Computed values

Calculations on Sr2PbO3 (space group Imm2) with r2SCAN+rVV10 yield an energy relative to competing phases of 38 meV atom⁻¹ and an atomization energy per atom of 5.00 eV per atom.
With PBEsol, we obtain for SrAlTcO6 (space group F-43m) an E_form of -2.20 eV per atom.
With r2SCAN, we obtain for LuB12 (space group Fm-3m) an E_form of -0.26 eV per atom.
Calculations on CsMgBr3 (space group P6_3/mmc) with r2SCAN+rVV10 yield a ρ_calc of 4.14 g/cc, an energy relative to competing phases of -39 meV atom⁻¹ and an atomization energy per atom of 3.32 eV per atom.
Calculations on Be(CN)2 (space group P4_2nm) with optB86b-vdW yield an E_form of -0.12 eV per atom.
Calculations on BPO4 (space group P-43n) with r2SCAN+rVV10 yield a ρ_calc of 2.28 g/cc and an atomization energy per atom of 6.03 eV per atom. In the lab, BPO4 (I-4) shows a density of 2.81 g/cm³.
Calculations on DyBO3 (space group R-3c) with r2SCAN (remark: 4f moments left out) yield a net magnetic moment μ of 0.00 μ_B/atom.
Calculations on LiSrCuO3 (space group Amm2) with r2SCAN+rVV10 yield an atomic volume of 12.6 Å^3/atom.
With HSE06, we obtain for YBiAl2O6 (space group R3) an E_form of -2.74 eV per atom.
With r2SCAN+rVV10, for the best-conducting or the mean polarisation, we obtain for KCu4P2 (space group R-3m) (wavelength: 633, thickness: 10) a lowest plasmon energy (best-conducting or mean polarization) of 1.44 eV.
Calculations on Tl2Cu2Sn3Se8 (space group C2/m) with r2SCAN yield a ρ_calc of 6.03 g/cc, an energy relative to competing phases of 41 meV atom⁻¹ and an atomization energy per atom of 3.18 eV per atom.
Calculations on double perovskite Pb2MgTeO6 (space group R-3) with HSE06 yield an atomic volume of 12.7 Å^3/atom. In the lab, Pb2MgTeO6 (Fm-3m) shows a volume of 12.79 Å³/atom (diffraction).
With r2SCAN, we obtain for ZnV2O6 (space group P-1) an atomic volume of 11.1 Å^3/atom. As measured, ZnV2O6 (C2) has a volume of 11.07 Å³/atom (diffraction).
With r2SCAN+rVV10, we obtain for CaSnTe2 (space group R-3m) a ρ_calc of 5.31 g/cc, an energy relative to competing phases of 52 meV atom⁻¹ and an atomization energy per atom of 3.72 eV per atom.
With HSE06, we obtain for AgPbSF (space group P4/nmm) a computed lowest direct bandgap of 2.64 eV.
With HSE06, we obtain for Rb2C3O3 (space group P-62m) a computed lowest direct bandgap of 3.99 eV.
With PBE, we obtain for La2Rh3Cd (space group P-3m1) a computed energy gap of 0.00 eV.
Calculations on TiPd2 (space group Immm) with r2SCAN yield an atomic volume of 15.2 Å^3/atom.
With r2SCAN, we obtain for Li2IrIn (space group F-43m) an atomic volume of 15.3 Å^3/atom. In experiments on Li2IrIn (Fm-3m), the volume is 17.01 Å³/atom (diffraction).
Calculations on Nb3N4 (space group I-4m2) with r2SCAN yield a phonon-limited electrical resistivity at 300 K in the lowest-resistivity direction of 100.57 μΩ-cm, a resistivity anisotropy ρ_max/ρ_min of 123.63, a phonon-limited resistivity at 77 K from the Ziman formula (r2SCAN) of 27.23 μΩ-cm, a phonon-limited (1/ρ)(dρ/dT) at T = 300 K from r2SCAN of 0.36 % per K, a τ_Drude (300 K, r2SCAN) of 2.3 fs and a plasma energy ħω_p (r2SCAN) of 3.76 eV.
Calculations on CrSb2S4I (space group C2/m) with r2SCAN+rVV10 yield a ρ_calc of 4.69 g/cc, an energy relative to competing phases of 51 meV atom⁻¹ and an atomization energy per atom of 3.42 eV per atom.
Calculations on NaOs3O9 (space group P-3m1) with PBEsol yield an atomic volume of 12.3 Å^3/atom.
With a learned potential, quasi-harmonic to first order, on a structure that the potential relaxed and DFT didn't, we obtain for gamma-LiFeO2 (space group I4_1/amd) an orientationally averaged coefficient of linear thermal expansion α at 300 K from a machine-learned interatomic potential of 14.6 10⁻⁶/K, a MLIP-predicted mode-averaged Gruneisen parameter at T = 300 K of 1.57, a thermal pressure coefficient at 300 K from a machine-learning potential of 5.64 MPa/K, a linear thermal expansion coefficient along the a axis at 300 K from a machine-learning potential of 6.4 10⁻⁶/K, a linear thermal expansion coefficient along the b axis at 300 K from a machine-learned potential of 6.4 10⁻⁶/K and a linear thermal expansion coefficient αc at 300 K calculated with a machine learning interatomic potential of 31.0 10⁻⁶/K.
Calculations on CsTaO3 (space group R3m) with DD-r2SCANH with spin-orbit coupling yield a computed energy gap of 5.12 eV.